Ca4NH5 (R-3m) was studied in r2SCAN+rVV10, where its formation enthalpy equals -0.76 eV per atom.

Within HSE06 hybrid DFT, monoclinic Nb1 O5 Sb1 (C2/c) is found to have a calculated minimum direct energy gap of 4.22 eV and a calculated Eg (with SOC) of 3.83 eV.

Within r2SCAN meta-GGA, Ti5Al2C3 MAX phase is found to have a calculated density of 4.16 g/cm^3, an E_compound − E_competing phases of 0 meV per atom, a cohesive energy (E_coh) of 6.19 eV per atom and a D(EF) of 0.31 per eV per atom.

tetragonal Al2 Ir3 Ti3 (P4/mmm) (double counting: fixed, bands: r2scan, kelvin: 600) was studied in r2SCAN+DMFT at 600 K with a fixed double counting, where its spectral weight on magnetic ions normalised to the total at the poorer edge of the DMFT energy gap, assigned 0 if there is no gap or a broad band sets it equals 0.00 %.

rhombohedral Hg1 O2 Zn1 (R-3m) was studied in AFQMC on cohesion (with the RPA's size correction), where its AFQMC cohesive energy equals 2.83 eV per atom and its correlation share of E_coh equals 62 %.

Within r2SCAN+rVV10, Sr3P4 (Fdd2) is found to have a calculated density of 3.56 g/cm^3, an E_compound − E_competing phases of -21 meV per atom and a cohesive energy (E_coh) of 4.02 eV per atom.

Within r2SCAN meta-GGA, the (105) surface of ThCr2Si2-type ScCo2Si2 (non-spin-polarized) is found to have a surface energy σ of 2.08 J/m^2.

LaAs2 (P21/c) was studied in HSE06 hybrid DFT, where its V/N equals 25.1 Å3/atom. Experimentally, LaAs2 (Cc) has a volume of 24.90 Å³/atom (295 K, diffraction).

The (10-11) surface of hexagonal Fe6 Lu1 Sn6 (P6/mmm) was studied in r2SCAN meta-GGA, where its WF equals 4.42 eV.

Within r2SCAN+rVV10, Y2Ru3Ge5 (Ibam) is found to have a V/N of 17.4 Å3/atom.

ZnAl2O4 spinel (Fd-3m) was studied in AFQMC on cohesion (with the RPA's size correction), where its AFQMC cohesive energy equals 5.77 eV per atom and its correlation share of E_coh equals 31 %.

Within HSE06 hybrid DFT, rhombohedral As2 K4 Zn1 (R-3m) is found to have a calculated minimum direct energy gap of 1.49 eV.